Calculated properties

PBE0 run on ordered In0.2Ga0.8Sb (space group R3m, No. 160), +1.2% equibiaxial strain in (0001) finished: theoretical Eg = 0.81 eV
PBEsol+DMFT run on InPd3 (space group Pmm2, No. 25), lattice fixed to that of Pd3Ag finished: theoretical Eg = 0.00 eV
HSE12 run on Au4Pd2Ca (space group I4/mmm, No. 139) finished: theoretical Eg = 0.00 eV
HSE12 run on Hg2PdRb2Cl8 (space group C2/m, No. 12), [010]–[001] shear strain: +0.75% finished: theoretical Eg = 3.89 eV
r2SCAN run on SiGe (space group R3) finished: theoretical Eg = 0.00 eV; vs measured: Si0.5Ge0.5 (alloy, amorphous): optical gap = 1.43 eV (film, hydrogenated a-Si,Ge:H, about 50 at.% Ge, magnetron sputtered, Tauc plot)
r2SCAN run on CuScMg (space group Cmcm, No. 63), lattice fixed to that of MgScPt finished: theoretical Eg = 0.00 eV
HSE06+D3(BJ) run on Cu2MoBr6 (space group R-3), +2.4% biaxial strain in the (0001) plane (remark: doubtful) finished: theoretical Eg = 0.43 eV
RS-DDH run on MgSr2Se3 (space group Immm, No. 71) finished: theoretical Eg = 3.36 eV
HSE06 run on Al2Ga2Sr2TeS7 (space group Cm, No. 8), ε = +2.4% along [100], all other strain components zero finished: theoretical Eg = 3.80 eV
BLYP run on L11 PtPd (space group R-3m) finished: theoretical Eg = 0.00 eV
DD-r2SCANH run on SbSeBr (space group R3m, No. 160) finished: theoretical Eg = 1.40 eV; vs measured: SbSeBr (SbSI type, Pnma): band gap = 1.84 eV
LDA run on ZnSiN2 (space group I-42d), +0.5% biaxial strain in the (001) plane finished: theoretical Eg = 3.22 eV
HSE12s run on ZnBeCaTe3 (space group P3m1, No. 156) finished: theoretical Eg = 2.32 eV
vdW-DF2 run on InBiSe3 (space group R3m, No. 160) finished: theoretical Eg = 0.64 eV; vs measured: InBiSe3 (alloy, R-3m): band gap = 0.85 eV (film, optical)
TPSS run on ScLiCs2Cl6 (space group Fm-3m, No. 225), 1 GPa finished: theoretical Eg = 3.98 eV
HSE06 run on Zn4TiTa (space group Pmmm, No. 47) finished: theoretical Eg = 0.00 eV
HSE06 run on TaMo2 (space group Cmcm) finished: theoretical Eg = 0.00 eV
r2SCAN run on PdCo8 (space group I4/mmm), +2% biaxial strain in the (001) plane finished: theoretical Eg = 0.00 eV
HSE06 run on Ga4NP2As (space group Pmm2, No. 25) (remark: doubtful) finished: theoretical Eg = 0.20 eV
TASK run on GaInMnTe4 (space group I-4, No. 82) (remark: not the ground state) finished: theoretical Eg = 1.13 eV
PBEsol run on As2OS2 (space group Cmc21, No. 36) finished: theoretical Eg = 1.21 eV
PBEsol run on Sn5S2Se2Te (space group R3m, No. 160), +2.4% equibiaxial strain in (10-10) finished: theoretical Eg = 0.00 eV
r2SCAN+D3(BJ)-ATM run on CuScS2 (space group I-42d), +3.38% shear strain between [001] and [110] finished: theoretical Eg = 1.27 eV; vs measured: unstrained CuScS2 (P3m1): band gap = 2.05 eV (powder, diffuse reflection spectroscopy)
DD-r2SCANH run on MgSr2Sb2 (space group Cmc21, No. 36) finished: theoretical Eg = 1.75 eV